{"formula": "FeNiB", "sg": "Pnma", "xc": "r²SCAN", "calculated bandgap [eV]": 0.0}
{"formula": "Au2(O2)F6", "sg": "P-1, No. 2", "xc": "r²SCAN+rVV10", "mean atomic volume [Å³ per atom]": 14}
{"formula": "CuTaO3", "sg": "C2/m, No. 12", "xc": "r²SCAN", "enthalpy of formation [eV atom⁻¹]": -2.2}
{"formula": "Li2Zn3P2H2", "sg": "P1, No. 1", "xc": "r²SCAN", "ρ [g/cm³]": 2.92, "energy relative to competing phases [meV per atom]": 35, "cohesive energy [eV atom⁻¹]": 2.52, "electronic density of states at the Fermi level N(EF) [per eV per atom]": 0.06}
{"formula": "Gd3O4", "sg": "C2/m, No. 12", "xc": "r²SCAN+rVV10", "ρ [g/cm³]": 8.18, "energy relative to competing phases [meV per atom]": 36, "cohesive energy [eV atom⁻¹]": 7.02}
{"formula": "Ga4Ge3", "sg": "C2/m", "xc": "r²SCAN", "mean atomic volume [Å³ per atom]": 21}
{"formula": "VCr2C2", "sg": "Cmcm", "case": "no spin", "xc": "r²SCAN", "shear modulus G [GPa]": 89.6, "modulus of elasticity in tension [GPa]": 245}
{"formula": "NH4Mo2F13", "sg": "P1", "xc": "HSE06", "calculated smallest valence-to-conduction band separation at the same k-point [eV]": 4.89}
{"formula": "TbZrVO6", "sg": "P-1", "xc": "r²SCAN", "remark": "4f levels left out", "calculated smallest valence-to-conduction band separation at the same k-point [eV]": 2.88}
{"formula": "Ti15MnC8", "sg": "R3m, No. 160", "xc": "PBEsol", "enthalpy of formation [eV atom⁻¹]": -0.6}
{"formula": "HfTiMnNiSi2", "sg": "P31m, No. 157", "xc": "r²SCAN+rVV10", "ρ [g/cm³]": 7.77, "energy relative to competing phases [meV per atom]": 67, "cohesive energy [eV atom⁻¹]": 5.68, "electronic density of states at the Fermi level N(EF) [per eV per atom]": 0.63}
{"formula": "Co3Sn3As4", "sg": "C2, No. 5", "xc": "r²SCAN+rVV10", "magnetic moment [μ_B/atom]": 0.1}
{"formula": "BaZrSe3", "sg": "Pnma", "xc": "r²SCANh", "calculated bandgap [eV]": 1.5}
{"formula": "W26S53", "sg": "Cm, No. 8", "xc": "HSE06", "calculated bandgap [eV]": 1.8}
{"formula": "Ca3Bi2O", "sg": "Cmcm", "case": "(021) surface", "xc": "r²SCAN+rVV10", "E_vac − EF [eV]": 3.9}
{"formula": "Fe2GaCrO6", "sg": "R3", "xc": "r²SCAN+U", "highest magnetic moment on any atom [μB]": 3.94, "magnetization [T]": 0.35, "magnetic energy difference ΔE = E_other − EFM (lowest-energy other order) [meV per magnetic atom]": -146}
{"formula": "NiFe3O5F", "sg": "C2, No. 5", "xc": "r²SCAN+U", "calculated bandgap [eV]": 2.3}
{"formula": "NaSr2Se", "sg": "P4/nmm", "xc": "r²SCAN", "magnetic moment [μ_B/atom]": 0.0}
{"formula": "InSbO3", "sg": "R3m, No. 160", "xc": "r²SCAN+rVV10", "enthalpy of formation [eV atom⁻¹]": -1.6}
{"formula": "CuSe4S2Br2(011) slab", "sg": "P-1, No. 2", "xc": "r²SCAN+rVV10", "ionization energy [eV]": 6.0}
{"formula": "V2O3", "sg": "C2/c", "xc": "r²SCANh", "electronic band gap (r2SCANh hybrid meta-GGA) [eV]": 1.43, "minimum direct gap minus fundamental gap from r2SCANh [eV]": 0.10, "lab value": "band gap 0.75 eV (monoclinic, antiferromagnetic insulator, single crystal, optical conductivity)"}
{"formula": "AsTeCl(0001) slab", "sg": "R3m, No. 160", "xc": "r²SCAN+rVV10", "remark": "may be polar", "surface energy [J m⁻²]": 0.3}
{"formula": "SrZn2AsP", "sg": "P21/c", "xc": "r²SCAN", "ρ [g/cm³]": 5.03, "energy relative to competing phases [meV per atom]": 3, "cohesive energy [eV atom⁻¹]": 3.02}
{"formula": "SrMnWO6", "sg": "P312, No. 149", "xc": "PET-OMat, harmonic, on a structure that the potential relaxed and DFT didn't", "lowest zone-center optical phonon frequency (MLIP, imaginary shown as negative) [cm⁻¹]": 112, "highest Γ-point phonon frequency without LO-TO splitting (machine-learning potential) [cm⁻¹]": 756, "lowest phonon frequency at cell-doubling wavevectors from a machine-learning potential (negative if imaginary) [cm⁻¹]": 49, "most negative phonon frequency (MLIP, 0 if no imaginary modes) [cm⁻¹]": 0, "maximum phonon frequency (machine-learning potential) [cm⁻¹]": 761, "⟨ωph⟩ (ML potential) [cm⁻¹]": 364}